Calculated properties

PBE+U gives Fe2SrAs2O8 in R-3 a V/N of 13.1 Å^3/atom.

RPBE predicts that Ag2S (disilver sulfide) in Cmcm (ε_biax = -1.5% in the (001) plane) has a V/N of 22.9 Å^3/atom. Experiment gives unstrained Ag2S (P21/c) a volume of 18.95 Å³/atom (diffraction).

PBE predicts that Sn5S2Se3 in R-3m (-1% strain applied along the [100] axis) has a V/N of 26.5 Å^3/atom.

SevenNet-l3i5 (machine-learned potential) gives zinc-blende ZnS in F-43m (pressurized to 1.5 GPa) a V/N of 19.8 Å^3/atom. In the lab, ZnS (F-43m) at ambient pressure shows a volume of 20.51 Å³/atom (diffraction).

PBEsol gives In3Al2P5 in I-4m2 (+2% biaxial strain in the (001) plane) a V/N of 23.7 Å^3/atom.

PET-OMat-S (machine-learned potential) gives PtLi2 in P6/mmm a V/N of 13.5 Å^3/atom. As measured, it has a volume of 13.46 Å³/atom (diffraction).

PBE+D3(BJ) predicts that Zn2AsBr in P2 (-0.8% biaxial strain in the (001) plane) has a V/N of 22.4 Å^3/atom.

EAM (force field) gives Al5Ti3 in P4/mmm a V/N of 17.2 Å^3/atom.